CaTiIr2Ge [I-4m2] | HISS | density of states within about 0.2 eV of the Fermi level 0.379 states/eV per atom
Li2CdGeS2Se2 [C2] | HSE (remark: doubtful: it includes the strain energy of another functional's geometry) | formation energy -0.91 eV/atom
MgV2O6 [#12], -3.6% [100] uniaxial strain, lateral dimensions fixed | HSE (remark: doubtful: a label or description may not fit the structure that was computed) | theoretical smallest direct gap 4.326 eV
Sc4RhPd3 [P4/mmm] | HSE | theoretical band gap 0.00 eV
Au2AgSn3In2 [#115] | r²SCAN | lowest optical phonon at the zone centre (negative if imaginary) -27.92 cm⁻¹
Si3As4 [P-43m] | GGA-PBEsol | formation energy -0.02 eV/atom
LuNbS4 [#13] | PET-MAD-S 1.6 (machine-learned potential) | formation energy -1.52 eV/atom
Ge [Cmcm] | Tersoff (force field) | volume 22.6 Å³/atom; vs observed: Ge (Fd-3m): volume = 22.64 Å³/atom (298 K, diffraction)
LaIrRh [#74] | HSE | theoretical band gap 0.00 eV
TiPtNi2 [#123] | HSE | volume 12.6 Å³/atom
chalcopyrite ZnSnP2 [I-42d], +2.4% biaxial strain in the (100) plane, other dimensions held | HSE | theoretical band gap 1.33 eV; vs observed: unstrained ZnSnP2 (chalcopyrite, I-42d): band gap = 1.45 eV
MgZn2WAs4 [#121] | r²SCAN | density of states within about 0.2 eV of the Fermi level 0.073 states/eV per atom
Hf3Ru2Au [#123], at the lattice parameters of Hf3Ru2Cu | MACE-MPA-0 (machine-learned potential) | lowest optical phonon at the zone centre (negative if imaginary) 52.86 cm⁻¹
RuPt4 [#166] | GGA-PBEsol | bulk modulus 298 GPa
Au2Cu2TiS4 [#121] | PET-MAD-S 1.6 (machine-learned potential) | volume 19.4 Å³/atom
Ir4As4TeSe3 [R3] | HSE | volume 18.0 Å³/atom